First-principles data

cubic Y2O3 (space group Ia-3) / r2SCAN, at 300 K with vibrations / mean atomic volume at T = 300 K (r²SCAN, lattice vibrations included) 15.07 Å3/atom [expt.: volume = 14.90 Å³/atom (295 K, diffraction)]
KLiTlFeF$_{6}$ (space group F$\bar{4}$3m) / r2SCAN, at 300 K with vibrations / mean atomic volume at T = 300 K (r²SCAN, lattice vibrations included) 13.91 Å3/atom